With r²SCAN+rVV10, we obtain for rubidium dibromoiodate [#12] a volume of 38.3 Å³ per atom. Calculations on BaMg4Hg5 [R-3m] with r²SCAN+rVV10 yield a planar-surface αs of 23 %, a −ε′/ε″ (633 nm) of 0.94, an optical reflectivity at a wavelength of 633 nm of 79 %, a daylight transmittance at a film thickness of 10 nm of 19 % and a reflectivity difference ΔR between polarisations at λ = 633 nm of 8 points. With r²SCAN+U, we obtain for Li7Mn2O6F3 [R-3] a volume of 8.1 Å³ per atom. With PET-OMat, quasi-harmonic to first order (on a structure that the potential relaxed and DFT didn't), we obtain for NiAs2O6 [P-31m] an average linear thermal expansion coefficient at room temperature (machine-learning potential) of 9.6 ppm/K, a mean linear thermal expansion coefficient from 300 to 1000 K predicted by a machine-learning potential of 11.5 ppm/K, a Grüneisen γ (300 K, ML potential) of 1.31, a linear thermal expansion coefficient along the a axis at room temperature from a machine-learning potential of 6.3 ppm/K, a linear thermal expansion coefficient along the b axis at room temperature from a machine-learned potential of 6.3 ppm/K and a MLIP-predicted c-axis CTE at room temperature of 16.2 ppm/K. With r²SCAN+rVV10, from the optical spectrum, we obtain for SrMg2Cd2 [I4/mmm] (wavelength: 282, thickness: 10) a Drude plasma energy ħω_p of 6.49 eV. Calculations on trilithium niobate [#217] with r2SCAN meta-GGA yield a volume of 9.2 Å³ per atom. Experiment gives it a volume of 9.30 Å³/atom (295 K, diffraction). With the Bethe-Salpeter equation (on r²SCAN's bands), we obtain for K2(NH3)H2 [#8] a total oscillator strength density of the lowest-lying bright exciton of 2.08 per nm³, a ΔEST of 665.8 meV, an oscillator strength of the first bright exciton along its strongest polarization direction of 6.2 per nm³, a BSE-calculated electron–hole binding energy of the lowest-lying spin-singlet exciton of 1.422 eV, a first bright exciton energy above S1 of 0.000 meV and an offset above S1 of the lowest singlet exciton that is not optically dark of 0.000 meV. Calculations on NbNi5Ga4 [#194] (compare: mixture) with DFT (PBEsol) yield a volume V from the PBE functional revised for solids (PBEsol) of 12.42 Å³ per atom and a PBEsol formation energy of -0.409 eV/atom. Calculations on LiLu2Al [Fm-3m] with r2SCAN meta-GGA yield a volume of 22.3 Å³ per atom. Calculations on Cs4BeAs2 [R-3m] with r2SCAN meta-GGA yield an E_f of -0.56 eV/atom. Calculations on Rb3Ag3As2 [#166] with r²SCAN+rVV10 yield a volume of 29.1 Å³ per atom. Calculations on Ga6S7 [#156] with DFT (PBEsol) yield a volume of 21.5 Å³ per atom.